{"formula": "NaGa2Sn2", "sg": "I4/mmm", "xc": "r²SCAN+rVV10", "cell volume per atom [A^3/atom]": 25.9}
{"formula": "(110)-oriented Cu3TaTe2Se2 surface", "sg": "Cmm2", "xc": "DFT-r2SCAN", "surface energy σ [J m⁻²]": 0.41}
{"formula": "Dy2O2(CO3)", "sg": "Cmcm", "xc": "DFT-HSE06", "HSE06 maximum zone-center phonon frequency without the non-analytical term correction [cm^-1]": 1622, "HSE06 integrated intensity of the strongest infrared band [km/mol per formula unit]": 1912, "HSE06 total integrated infrared absorption intensity per unit volume [km/mol per Å³]": 68.73, "fraction of the total IR intensity in the strongest line (HSE06) [%]": 29, "strongest IR-active phonon frequency from the HSE06 hybrid functional [cm^-1]": 1524}
{"formula": "TaO (tantalum(II) oxide)", "sg": "Pm-3m", "case": "wavelength: 633, thickness: 10", "xc": "r²SCAN, from the optical spectrum", "plasma frequency ωp of the free electrons [eV]": 5.37}
{"formula": "(520)-oriented Nb3Al2N surface", "sg": "P4132", "xc": "DFT-r2SCAN", "work function Φ [eV]": 3.90}
{"formula": "(131)-oriented Mg3In2S6 surface", "sg": "C2/m", "xc": "DFT-r2SCAN", "ionization potential [eV]": 6.08}
{"formula": "(210)-oriented double perovskite barium holmium niobate surface", "xc": "DFT-r2SCAN", "surface energy σ [J m⁻²]": 1.32}
{"formula": "Nb3AlC2", "sg": "P63/mmc", "xc": "DFT-r2SCAN", "r2SCAN plasma frequency [eV]": 2.37, "electrical resistivity of a square nanowire 8 nm wide at 300 K (r2SCAN) [μΩ·cm]": 81.3, "phonon contribution to the resistivity at 77 K (Ziman formula, r2SCAN meta-GGA) [μΩ·cm]": 5.16, "r2SCAN Drude scattering time τ at 300 K [fs]": 15.0, "temperature coefficient of resistivity (TCR) due to electron-phonon scattering at 300 K [% per K]": 0.455, "resistivity anisotropy ρ_max/ρ_min (r2SCAN)": 1.66}
{"formula": "In2GeSe", "sg": "I-42d", "xc": "HSEsol", "calculated band gap Eg [eV]": 0.46}
{"formula": "sinhalite (MgAlBO4)", "xc": "DFT-r2SCAN", "heat of formation [eV atom⁻¹]": -3.03}
{"formula": "MgCrF6", "sg": "R-3", "xc": "DFT-r2SCAN", "net spin moment [Bohr magnetons per atom]": 0.25}
{"formula": "SrRu2O6", "sg": "P-31m", "xc": "DFT-r2SCAN", "D_calc [g/cm3]": 5.17, "energy relative to competing phases [meV atom⁻¹]": -46, "cohesive energy (E_coh) [eV atom⁻¹]": 5.16}
{"formula": "AgMg2GaS4", "sg": "I-42m", "xc": "ensemble Monte Carlo (on r²SCAN's valleys corrected by HSE06)", "electron v_avg from x = 0 to 50 nm under an applied field of 100 kV/cm [10⁷ cm/s]": 1.69, "electron vd (100 kV/cm) [10⁷ cm/s]": 1.80}
{"formula": "Ag7Te2Br3", "sg": "Cmc21", "xc": "perturbation theory (r²SCAN)", "optical dielectric constant (AMSET input)": 7.4}
{"formula": "γ-MoC", "sg": "P-6m2", "case": "(11-20) surface", "xc": "DFT-r2SCAN", "surface energy σ [J m⁻²]": 3.57}
{"formula": "SrYScTe4", "sg": "Pnma", "xc": "r²SCAN+rVV10", "calculated band gap Eg [eV]": 0.87}
{"formula": "Ba3CaNb2O9 (barium calcium niobate)", "sg": "P-3m1", "xc": "r²SCANh, of the electrons alone, at long wavelengths", "optical anisotropy Δn": 0.042, "refractive index": 2.053}
{"formula": "As2Te2Se", "sg": "R-3m", "case": "temperature: 900, bands: hse06, carriers: holes, doping: 19", "xc": "perturbation theory (r²SCAN)", "optical dielectric constant (AMSET input)": 32.9}
{"formula": "Ga4GeSb2Te", "sg": "I-42m", "case": "temperature: 300", "xc": "DFT-PBEsol", "remark": "without scattering by electrons", "maximum directional κ_lat at T = 300 K from the phonon BTE with PBEsol force constants [W/(m K)]": 12.07, "average lattice thermal conductivity of the isotopically pure crystal at 300 K (BTE, PBEsol) [W/(m K)]": 12.02, "phonon thermal conductivity in the a direction at 300 K from the BTE with PBEsol force constants [W/(m K)]": 12.07, "b-axis lattice thermal conductivity κ_lat at 300 K (PBEsol, phonon BTE) [W/(m K)]": 12.07, "phonon contribution to the thermal conductivity along c at 300 K (Peierls–Boltzmann equation, GGA-PBEsol) [W/(m K)]": 11.33}
{"formula": "Ti2TaGe2", "sg": "P4/mbm", "xc": "DFT-r2SCAN", "heat of formation [eV atom⁻¹]": -0.65}
{"formula": "CaSc2O4", "sg": "Cmcm", "xc": "DFT-r2SCAN", "highest principal lattice thermal conductivity (LTC) at 300 K from an r2SCAN phonon BTE calculation [W/(m K)]": 13.78}
{"formula": "Mo2BC (molybdenum boron carbide)", "sg": "Cmcm", "case": "(101) surface plane", "xc": "DFT-r2SCAN", "work function Φ [eV]": 4.45}
{"formula": "Nd3Ga3Al2SnO14", "sg": "P321", "xc": "DFT-r2SCAN", "cell volume per atom [A^3/atom]": 12.8}
{"formula": "Sb2Se3 (diantimony triselenide)", "sg": "P21/c", "case": "(010) surface plane", "xc": "r²SCAN+rVV10", "ionization potential [eV]": 5.47, "experimental value": "Sb2Se3 (orthorhombic, Pbnm setting, Pnma): ionisation energy = 5.13 eV ((100) face, XPS valence band edge and secondary electron cut-off)"}